Computed values

Experiment gives ZnS (P63mc) a volume of 19.81 Å³/atom (diffraction). When wurtzite ZnS (starting from the wurtzite structure) is calculated with MS2, the V/N is 20 Å3/atom.
When ordered K0.5Li0.5 (Pm-3m) is calculated with SCAN, the V/N is 46 Å3/atom.
We ran LDA on NaZn2 (Fd-3m) and found that its V/N is 17 Å3/atom.
When ordered Sr0.5Ca0.5WO4 (I-4) is calculated with PET-OMAD-S (machine-learned potential), the V/N is 14 Å3/atom.
As measured, unstrained CdS (F-43m) has a volume of 24.81 Å³/atom (diffraction). When hawleyite (CdS) (-0.75% (111) biaxial strain) is calculated with PBEsol, the V/N is 25 Å3/atom.
In the lab, SiO2 (P3221) at ambient pressure shows a volume of 12.56 Å³/atom (diffraction). We ran rigid-ion Morse (force field) on β-cristobalite SiO2 (I-42d) (at 4 gigapascals) and found that its V/N is 13 Å3/atom.
In experiments on In (I4/mmm), the volume is 26.02 Å³/atom (diffraction). When In (I4/mmm) is calculated with PET-OMat-S (machine-learned potential), the V/N is 28 Å3/atom.
We ran PBEsol on Cd1 S2 Sn1 (P-4m2) and found that its V/N is 29 Å3/atom.
Experimentally, S1 Zr1 (P4/nmm) has a volume of 19.88 Å³/atom (diffraction). We ran PBEsol on S1 Zr1 (P4/nmm) and found that its V/N is 17 Å3/atom.
Measurements on unstrained ZnO (P63mc) find a volume of 11.90 Å³/atom (293 K, diffraction). When wurtzite ZnO (P6_3mc) (-2.25% (0001) biaxial strain) is calculated with PBEsol, the V/N is 12 Å3/atom.
As measured, unstrained Pt (Fm-3m) has a volume of 15.08 Å³/atom (diffraction). We ran PBEsol on face-centered cubic Pt (uniaxially strained by -2.4% along [110]) and found that its V/N is 15 Å3/atom.
Measurements on unstrained B1 Ca3 N3 (P4/mmm) find a volume of 14.78 Å³/atom (diffraction). We ran PBEsol on B1 Ca3 N3 (P4/mmm) (-1.2% (001) biaxial strain) and found that its V/N is 14 Å3/atom.